First-principles data

Formula & Symmetry & Case & measured & Method & Remark & Result \\
\hline
orthorhombic SnGe2SiO8 & Imm2, No. 44 & - & - & MACE-MPA-0 (machine-learned potential) & - & bulk modulus B0 211 GPa \\
CuZr & Cm & +2.4% biaxial strain in the (100) plane & - & EAM (force field) & doubtful: it relaxed to a cell whose proportions differ from the given one's by over 8% & strain energy 10.40 meV/atom; ⟨σ∥⟩ (tension positive) 3.905 GPa \\
orthorhombic Ti3VSi8 & C222, No. 21 & +1% (001) biaxial strain & - & DFT-PBEsol & - & maximum distance from Ti to its first-shell neighbors 2.774 Å; out-of-plane strain normal to (001) -0.346 % \\
LaB12Pb & P4/mmm & +1% biaxial strain in the (001) plane & - & DFT-PBEsol & - & cell volume per atom 10.5 Å³ per atom \\
orthorhombic Sn2GePb2 & Imm2, No. 44 & - & - & DFT (r2SCAN) & - & calculated density 6.812 g cm⁻³; mean nearest-neighbour distance 2.799 Å; unit-cell parameter a 4.608 Å; b 4.627 Å; lattice constant c 33.13 Å; mean bond length between the Pb site and its 4 nearest neighbours 2.876 Å \\
SrAg4CTe & R3m & - & - & DFT-PBE & - & calculated VBM–CBM gap 0.00 eV \\
cubic LaHg3 & Pm-3m, No. 221 & - & - & DFT-PBEsol & - & bulk modulus B0 60 GPa \\
tetragonal NaAgSe & P4/nmm, No. 129 & - & - & DFT-PBEsol & - & calculated density 5.485 g cm⁻³; mean nearest-neighbour distance 2.827 Å; unit-cell parameter a 4.200 Å; lattice constant c 7.201 Å; mean bond length between the Ag site and its 4 nearest neighbours 2.755 Å \\
monoclinic CdMnSe2 & Pm, No. 6 & - & - & PET-OMat-S (machine-learned potential) & - & Voigt–Reuss–Hill shear modulus 12.76 GPa; Young's modulus E in the Hill approximation 35.01 GPa; frequency of the highest optical mode at Γ in the computed cell 203.3 cm^-1; Poisson's ratio (Voigt–Reuss–Hill average) 0.372; speed of sound (longitudinal, polycrystalline) 3.588 km/s; transverse acoustic velocity vT in polycrystalline form 1.619 km/s \\
CrOCl & - & 2D slab, +1.6% in-plane biaxial strain & - & revPBE & - & conduction band minimum below the vacuum level 4.76 eV \\
GeSi3 & Pmn21 & -0.75% biaxial strain in the (001) plane & - & GFN1-xTB (tight binding) & - & calculated VBM–CBM gap 0.32 eV \\
GdPt2AgZn2 & Imm2 & -1.2% biaxial strain in the (001) plane & - & DFT-PBE & - & cell volume per atom 17.4 Å³ per atom \\
tetragonal RuCo2PdSi8 & P4/mmm, No. 123 & at a pressure of 8 GPa & - & PET-OMAD-S (machine-learned potential) & - & cell volume per atom 13.2 Å³ per atom \\
Tl3AsSe3 & R3m & - & - & DFT (r2SCAN) & - & average electron effective mass 0.34 m₀ \\
cubic perovskite KNbO3 & - & uniaxial strain ∥ [111]: +1.2% & - & DFT-PBEsol & - & strain energy 1.286 meV/atom; axial stress under uniaxial loading (tensile positive) 2.908 GPa \\
HfN & P63/mmc & +1.2% uniaxial strain along [0001] & - & DFT (r2SCAN) & without LO-TO splitting & top zone-centre optical mode 630 cm^-1 \\
Na2NiAlF7 & Imma & +1.2% shear strain between [100] and [001] & unstrained Na2NiAlF7 (phase not stated): ordered moment = 1.1 μB (for Ni, 4.2 K, neutron diffraction) & hybrid DFT (HSE06) & - & maximum local spin moment 1.760 μB \\
tetragonal Co3Cu & I4/mmm, No. 139 & -1.6% (110) biaxial strain & - & DFT-PBEsol & - & magnetic moment 1.24 μB/atom \\
VS2 & P-3m1 & - & - & rev-vdW-DF2 & - & near-Fermi-level density of states (DOS, window half-width ≈ 0.2 eV) 0.689 states/eV per atom; ⟨vF⟩ 3.389 10⁵ m/s \\
tetragonal HfSiO4 & I-4m2, No. 119 & - & HfSiO4 (I41/amd): formation enthalpy = -2050 kJ/mol (powder, 298 K, drop solution calorimetry) & DFT (LDA) & - & E_f -3.37 eV atom⁻¹ \\
monoclinic HfPdTe2S2 & P2/m, No. 10 & - & - & LAK & - & calculated VBM–CBM gap 0.00 eV \\
SmCr4Cd8 & I4/mmm & - & - & DFT-PBE & - & cell volume per atom 20.7 Å³ per atom \\
cubic AgCu2Sn & F-43m, No. 216 & - & - & DFT (LDA) & - & E_f 0.11 eV atom⁻¹ \\
orthorhombic Mn2Fe2PdNi11 & Amm2, No. 38 & - & - & SevenNet-l3i5 (machine-learned potential) & without LO-TO splitting & top zone-centre optical mode 274 cm^-1 \\